Computed values

Cu2HgGeSeTe3 (Cm, monoclinic) was studied in WC, where its mean density of states in a window of roughly ±0.2 eV centred on EF equals 0.064 states/eV per atom.
PdNiIn2 (P3m1) was studied in PET-OMat-S (machine-learned potential), where its elastic stiffness constant C11 equals 50.10 GPa, its elastic stiffness constant C12 equals 45.03 GPa, its elastic stiffness constant C13 equals 58.03 GPa, its elastic stiffness constant C33 equals 110.1 GPa and its elastic stiffness constant C44 equals -19.44 GPa.
C9H7Bi3 (P-1, triclinic) was studied in r²SCAN+D3(BJ) (remark: doubtful: it includes the strain energy of another functional's geometry), where its formation enthalpy equals 0.42 eV/atom.
Within r²SCAN+D3(BJ)-ATM, potassium metaniobate (Pm-3m, cubic) (-1% uniaxial strain along [001]) is found to have an average volume per atom of 12.6 Å3/atom. Experiment gives unstrained KNbO3 (P4mm) a volume of 12.98 Å³/atom (diffraction).